Computed values

SrNbBiS$_6$ (space group P312) / PBEsol / density of states within about 0.2 eV of the Fermi energy: 0.427 states/eV per atom
ZrWS$_4$ (space group P-6m2), under biaxial strain of +1% in the (0001) plane / GFN1-xTB (tight binding) (remark: doubtful: it relaxed to a cell whose proportions differ from the given one's by over 8%) / density of states within about 0.2 eV of the Fermi energy: 0.191 states/eV per atom / strain-induced change in total energy: 2.235 meV per atom / average in-plane stress (σ$_{xx}$ + σ$_{yy}$)/2 (tensile > 0): 1.858 GPa
Fe$_5$Co$_3$ (space group Im-3m) / LDA / density of states within about 0.2 eV of the Fermi energy: 0.413 states/eV per atom / electron spin polarization in an energy window around E$_F$: -24.84 % / maximum site-projected spin moment: 2.750 μB
In$_4$N$_3$As (space group Pmm2) / PBE (remark: doubtful: the k-mesh, or the interpolation on it, may be too coarse) / density of states within about 0.2 eV of the Fermi energy: 0.110 states/eV per atom
diamond cubic Sn / WC / density of states within about 0.2 eV of the Fermi energy: 0.066 states/eV per atom
NaTi3Se6 (space group P-3m1) / LDA / density of states within about 0.2 eV of the Fermi energy: 0.452 states/eV per atom
KFeSe2 (space group C2/c), +3% biaxial strain in the (001) plane, other dimensions held / PBE (remark: not the ground state) / density of states within about 0.2 eV of the Fermi energy: 0.444 states/eV per atom / electron spin polarization in an energy window around E$_F$: 65.06 % / maximum site-projected spin moment: 2.499 μB / strain-induced change in total energy: 4.720 meV per atom / average in-plane stress (σ$_{xx}$ + σ$_{yy}$)/2 (tensile > 0): 0.900 GPa; vs lab value: unstrained KFeSe2 (C2/c): ordered moment = 3 μB (powder, for Fe, neutron diffraction)
Ag$_5$AuSn$_2$ (space group Amm2) / PBEsol / density of states within about 0.2 eV of the Fermi energy: 0.265 states/eV per atom
TiPt$_2$NiSi$_4$ (space group Pm), under biaxial strain of +2.4% in the (010) plane / r2SCAN / density of states within about 0.2 eV of the Fermi energy: 0.567 states/eV per atom
ordered Ga$_{0.25}$Al$_{0.75}$S (space group I-42m) / r2SCAN / density of states within about 0.2 eV of the Fermi energy: 0.052 states/eV per atom
Ir$_4$CoAl$_3$ (space group P3m1) / r2SCAN / density of states within about 0.2 eV of the Fermi energy: 0.503 states/eV per atom / electron spin polarization in an energy window around E$_F$: 7.63 % / maximum site-projected spin moment: 1.332 μB
Hf$_3$Zr$_2$C$_2$N$_3$ (space group R3m), under biaxial strain of +1.6% in the (0001) plane / r2SCAN / density of states within about 0.2 eV of the Fermi energy: 0.234 states/eV per atom
WVO$_4$ (space group Cmmm) / r2SCAN / density of states within about 0.2 eV of the Fermi energy: 0.283 states/eV per atom / electron spin polarization in an energy window around E$_F$: 74.50 % / maximum site-projected spin moment: 1.760 μB
Y$_2$NiAlO$_6$ (space group R-3), under biaxial strain of +2% in the (0001) plane / PBEsol / density of states within about 0.2 eV of the Fermi energy: 0.343 states/eV per atom / electron spin polarization in an energy window around E$_F$: 100 % / maximum site-projected spin moment: 0.752 μB / strain-induced change in total energy: 9.975 meV per atom / average in-plane stress (σ$_{xx}$ + σ$_{yy}$)/2 (tensile > 0): 7.958 GPa
Re3B (space group Cmcm) / rSCAN / density of states within about 0.2 eV of the Fermi energy: 0.541 states/eV per atom
B2 TiRu / PBEsol / density of states within about 0.2 eV of the Fermi energy: 0.263 states/eV per atom / mean Fermi speed: 6.899 10⁵ m/s
Fe4Co (space group R-3m), -1.2% biaxial strain in the (0001) plane / LDA (remark: doubtful) / density of states within about 0.2 eV of the Fermi energy: 1.571 states/eV per atom
Hf$_2$Rh$_3$Zn$_3$ (space group P4mm), under biaxial strain of +1% in the (001) plane / PBE / density of states within about 0.2 eV of the Fermi energy: 0.462 states/eV per atom / strain-induced change in total energy: 1.729 meV per atom / average in-plane stress (σ$_{xx}$ + σ$_{yy}$)/2 (tensile > 0): 1.609 GPa
LaFe$_3$Si$_2$ (space group P6/mmm), with the lattice vectors of LaRu$_3$Si$_2$ / WC / density of states within about 0.2 eV of the Fermi energy: 1.079 states/eV per atom / electron spin polarization in an energy window around E$_F$: -50.41 % / maximum site-projected spin moment: 1.375 μB
PbSnNb$_2$O$_6$ (space group P4/mmm), under biaxial strain of +2.4% in the (100) plane / revPBE / density of states within about 0.2 eV of the Fermi energy: 0.432 states/eV per atom
MnSnN2 (space group P3m1), -1.5% biaxial strain in the (0001) plane / rev-vdW-DF2 (remark: doubtful) / density of states within about 0.2 eV of the Fermi energy: 0.451 states/eV per atom / electron spin polarization in an energy window around E$_F$: -33.03 %
Heusler LiRhGa$_2$ / PBEsol / density of states within about 0.2 eV of the Fermi energy: 0.376 states/eV per atom / mean Fermi speed: 8.403 10⁵ m/s / directionally averaged bare plasma frequency: 7.439 eV / (ρλ)_avg over directions: 8.004 10⁻¹⁶ Ω m²
PtPdNi$_2$Si$_4$ (space group Pm), under biaxial strain of -2% in the (010) plane / PW91 / density of states within about 0.2 eV of the Fermi energy: 0.333 states/eV per atom / strain-induced change in total energy: 5.926 meV per atom / average in-plane stress (σ$_{xx}$ + σ$_{yy}$)/2 (tensile > 0): -3.233 GPa
T′-Pr$_2$CuO$_4$, under biaxial strain of +1% in the (001) plane / r2SCAN / density of states within about 0.2 eV of the Fermi energy: 0.471 states/eV per atom / electron spin polarization in an energy window around E$_F$: 81.73 % / maximum site-projected spin moment: 1.714 μB; vs lab value: unstrained Pr2CuO4 (I4/mmm): ordered moment = 0.4 μB (for Cu, neutron scattering)
L12 MnPd$_3$ / PBE / density of states within about 0.2 eV of the Fermi energy: 0.952 states/eV per atom / mean Fermi speed: 3.427 10⁵ m/s / electron spin polarization in an energy window around E$_F$: -14.67 % / G$_H$: 57.61 GPa / E$_{Hill}$: 153.3 GPa / elastic stiffness c11: 194.8 GPa
TiReS$_4$ (space group P-6m2) / LDA / density of states within about 0.2 eV of the Fermi energy: 0.705 states/eV per atom
Ba$_2$PSbTe$_6$ (space group Fm-3m) / PBEsol / density of states within about 0.2 eV of the Fermi energy: 0.682 states/eV per atom
Hf$_2$TaS$_5$Se (space group P3m1), +2% axial strain in the [1-100] direction / PBE+D3(BJ) / density of states within about 0.2 eV of the Fermi energy: 0.291 states/eV per atom / strain-induced change in total energy: 3.370 meV per atom / σ (uniaxial, tension positive): 2.659 GPa
AgIn (space group R-3m) / PBEsol / density of states within about 0.2 eV of the Fermi energy: 0.330 states/eV per atom / mean Fermi speed: 12.18 10⁵ m/s
cubic perovskite KBiO$_3$ / LDA / density of states within about 0.2 eV of the Fermi energy: 0.380 states/eV per atom / G$_H$: 72.50 GPa / E$_{Hill}$: 173.1 GPa / elastic stiffness c11: 252.6 GPa / elastic stiffness c12: 14.82 GPa / elastic stiffness c44: 51.47 GPa
ReMo2S3Se3, 2D sheet, biaxially strained in plane by -0.75% / r2SCAN+rVV10 (remark: doubtful: the average over energy may be far from the value at the Fermi level itself, and can even change the other way) / density of states within about 0.2 eV of the Fermi energy: 0.572 states/eV per atom
NbW2Si6 (space group C222), +3% uniaxial strain along [100], other dimensions held / LDA / density of states within about 0.2 eV of the Fermi energy: 0.257 states/eV per atom